DFT results

[HSE06@PBE] tetragonal BiOCl (P4/nmm), at 6 GPa: calculated E_g = 3.79 eV; vs experiment: BiOCl (P4/nmm) at ambient pressure: band gap 3.44 eV
[DFT-PBEsol] Zn2HfSiO6 (R3, No. 146): E_form = -2.47 eV per atom
[HSE06@PBE] LuInGa2O6 (P-3m1, No. 164), (0001) biaxial strain, ε = -2%: calculated E_g = 3.92 eV
[DFT-PBEsol] Zr2IrRuNi2Si4 (C222) (remark: doubtful: it includes the strain energy of another functional's geometry): E_form = -0.86 eV per atom
[PBE+U] Cu2InScO4 (P2/m, No. 10): harmonic average of the effective mass of holes over crystal directions = 2.886 m₀
[PBE+U] Na2CuNiF6 (P4mm, No. 99): atomic volume = 12.8 Å³/atom
[DFT-PBE] Ag6InSn (P4/mmm, No. 123): atomic volume = 19.2 Å³/atom
[DFT-PBEsol] rhombohedral cadmium titanate, (0001) biaxial strain, ε = +1%: ε_s = 22.6; vs experiment: unstrained CdTiO3 (R-3): static permittivity 20 (powder, along c, infrared reflectance)
[DFT-PBEsol] magnesium orthosilicate (Fd-3m, No. 227), -3% biaxial strain in (001), no Poisson relaxation: conduction-band effective mass = 0.41 m₀
[DFT (LDA)] Ti2TaRu3 (P4/mmm): atomic volume = 14.3 Å³/atom
[MACE-MPA-0 (machine-learned potential)] MgZnSSe (P3m1, No. 156): atomic volume = 23.5 Å³/atom
[DFT-PBEsol] InGaPSb (Pmm2), -1.6% biaxial strain in the (010) plane: atomic volume = 26.3 Å³/atom
[GW (G0W0@PBE)] ordered Cd0.5Zn0.5S (P3m1, No. 156): calculated lowest direct bandgap = 2.303 eV
[PET-OMAD-S (machine-learned potential)] LaCd4 (I4/mmm): minimum optical phonon frequency ω_min at the Γ point (imaginary modes negative) = 51.99 cm^-1
[DFT-PBEsol] SrFe2ZrO6 (Imm2, No. 44), (001) biaxial strain, ε = -0.5%: total magnetic moment per atom = 0.59 μB/atom
[DFT-PBEsol] MnSbO3 (R3m, No. 160), (0001) biaxial strain, ε = -2%: lattice strain Δd/d_0 of the (0001) planes = 1.503 %